DFT results

[r2SCAN] Nb3SiC (space group Cmcm, No. 63): atomic volume = 14 Å³ per atom
[r2SCAN+U] Mg7MnV6O14 (space group R-3): atomic volume = 10 Å³ per atom
[r2SCAN] InPaO4 (indium protactinium oxide) (space group P21212, No. 18): atomic volume = 14 Å³ per atom
[r2SCAN+rVV10] HgBH3Te (space group I-4, No. 82): atomic volume = 17 Å³ per atom
[r2SCAN] SrHfSnS5 (space group P21/c): atomic volume = 28 Å³ per atom
[PBEsol] CoBe3O (cobalt beryllium oxide) (space group P-4m2, No. 115): atomic volume = 8 Å³ per atom
[r2SCAN] Pb2RhOsO6 (space group C2/m): atomic volume = 13 Å³ per atom
[r2SCAN+rVV10] YAl3S6 (yttrium aluminum sulfide) (space group I41/amd, No. 141): atomic volume = 20 Å³ per atom
[r2SCAN] W2Ge (space group Cmcm): atomic volume = 17 Å³ per atom
[r2SCAN] In3O5 (indium oxide) (space group P-1, No. 2): atomic volume = 13 Å³ per atom
[r2SCAN+U] Ti2NbO5 (space group Pc): atomic volume = 11 Å³ per atom
[r2SCAN] Na3BiO4 (sodium bismuth oxide) (space group P2/c, No. 13): atomic volume = 13 Å³ per atom [experiment: volume 13.08 Å³/atom (diffraction)]